DFT results

Mg₂Cd₂TeSe₃ (space group C2) | DD-r²SCANH with spin-orbit coupling | excess of the smallest direct bandgap over the fundamental bandgap at the DD-r2SCANH level: 0.00 eV
rhombohedral BiAlO₃ (space group R3c) | DFT (r2SCAN) | bulk modulus B: 133 GPa
Pb2TeO5 (space group C2/c), (110) surface | DFT (r2SCAN) | surface energy: 0.44 J/m2
ruarsite (RuAsS), neutral sulfur vacancy defect, S-rich | DFT (r2SCAN) | defect formation enthalpy ΔHf: 4.27 eV
tristrontium aluminate (Sr₃Al₂O₆) (space group R3̄) | DFT (r2SCAN) | mean atomic volume: 15.3 Å3/atom
thallium(I) oxide (Tl₂O) (space group R3̄m) | hybrid DFT (HSE06) | theoretical energy band gap: 1.06 eV
Zr₃₂N₃₃ (space group P4̄3m), no spin | DFT (r2SCAN) | formation energy from the elements: -1.87 eV atom⁻¹
Hf₂Ge (space group I4/mcm), (211) surface plane | r²SCAN+rVV10 | surface energy: 2.32 J/m2
BaCa₂(AsO₄)₂ (space group C2/c) | r²SCAN+rVV10 | ρ_calc: 4.69 g/cm^3 | ΔE vs. competing phases: 31 meV per atom | cohesive energy Ec: 5.27 eV atom⁻¹
ScPd₅Ge (space group P4/mmm), (112) surface plane | DFT (r2SCAN) (remark: on (112), with the saddle 0.72 eV below the gas) | kinetic barrier to dissociative adsorption of H₂S gas with the r2SCAN meta-GGA: 0.00 eV
NiAs-type TiAs (space group P63/mmc) | r²SCAN+rVV10 | formation energy from the elements: -1.07 eV atom⁻¹
SnSeS (space group P2₁/c) | r²SCAN+rVV10 | ρ_calc: 4.34 g/cm^3 | ΔE vs. competing phases: 109 meV per atom | cohesive energy Ec: 3.45 eV atom⁻¹
Ti₇Co₃ (space group P6₃mc) | DFT (r2SCAN) | total magnetic moment per atom: 0.00 μB per atom
Sr₂Cu₅Al₅ (space group Cmmm) | r²SCAN, from the Fermi surface | mean plasma frequency: 4.82 eV
alpha-lead(II) oxide (space group P4/nmm) | r²SCAN+rVV10 | mean atomic volume: 19.8 Å3/atom [lab value: volume 19.67 Å³/atom (182 K, diffraction)]
SrLaCu4 (space group Immm) | DFT (r2SCAN) | ρ_calc: 6.25 g/cm^3 | ΔE vs. competing phases: 32 meV per atom | cohesive energy Ec: 3.66 eV atom⁻¹ | DOS at EF: 0.63 per eV per atom
La₂BiTe (space group R3̄m) | DFT (r2SCAN) | bulk modulus B: 54 GPa
TiGa₄C₄ (space group P3̄m1) | DFT (PBEsol) | mean atomic volume: 11.6 Å3/atom
AlSbSe₃ (space group Cmc2₁) | hybrid DFT (HSE06) | theoretical energy band gap: 2.01 eV
Zr₂Ir (space group I4/mcm) | DFT (r2SCAN) | rms electron velocity at the Fermi level: 3.00 10⁵ m/s | plasma frequency for light polarized along a: 3.25 eV | unscreened plasma frequency along b: 3.25 eV | plasma frequency along the c axis: 3.45 eV
In₂SeS₂ (space group I4₁md) | hybrid DFT (HSE06) | total magnetic moment per atom: 0.00 μB per atom
fct iron platinum | DFT (r2SCAN) | minimum anti-site pair energy: 0.88 eV
BaSc₂F₈ (space group C2) | r²SCAN+rVV10 | ρ_calc: 3.94 g/cm^3 | ΔE vs. competing phases: 29 meV per atom | cohesive energy Ec: 5.89 eV atom⁻¹
CaCuSb (space group P63/mmc) | DFT (r2SCAN) | shear elastic modulus: 39 GPa | Young's modulus: 96 GPa
BiGa7Si8O28 (space group P1) | DFT (r2SCAN) | total magnetic moment per atom: 0.00 μB per atom
BaErCuS₃ (space group Cmcm) | DD-r²SCANH (remark: 4f levels left out) | theoretical energy band gap: 2.42 eV
TiW₃ (space group Fm3̄m), compare: mixture | RPBE | volume calculated with the RPBE functional: 16.23 Å3/atom | RPBE formation energy: -0.049 eV atom⁻¹
Sr₂(O₂)F₂ (space group C2/m) | r²SCAN, harmonic | lowest optical phonon frequency ω_opt(Γ) in r2SCAN (< 0 if imaginary): 111 cm-1 | highest zone-centre mode frequency from r²SCAN, neglecting LO–TO splitting: 902 cm-1 | softest cell-doubling zone-boundary phonon in r2SCAN (imaginary frequencies given as negative): 56 cm-1 | r2SCAN imaginary soft-mode frequency (most negative value, 0 if none): 0 cm-1 | maximum phonon frequency (r2SCAN): 903 cm-1 | mode-averaged phonon frequency ω_avg from the r2SCAN meta-GGA: 251 cm-1
La₁₆ReO₁₆Se₃S₈ (space group Cm) | DFT (r2SCAN) | formation energy from the elements: -3.02 eV atom⁻¹
AlSe (space group R-3m) | hybrid DFT (HSE06) | theoretical minimum direct energy gap: 2.71 eV | theoretical electronic band gap Eg with SOC included: 1.71 eV
Li₅In₄ (space group P3̄m1), (0001) surface plane | DFT (r2SCAN) (remark: on (0001), O next to Li, H to In and Li) | H₂O dissociation barrier relative to the adsorbed molecule at the r2SCAN level: 0.44 eV | EFS(H₂O dissociation, adjacent fragments, r²SCAN): -1.35 eV | r2SCAN transition-state energy for H₂O dissociation: -0.243 eV
MgPd₆Al₈ (space group R3̄) | DFT (r2SCAN) | shear elastic modulus: 66 GPa | Young's modulus: 169 GPa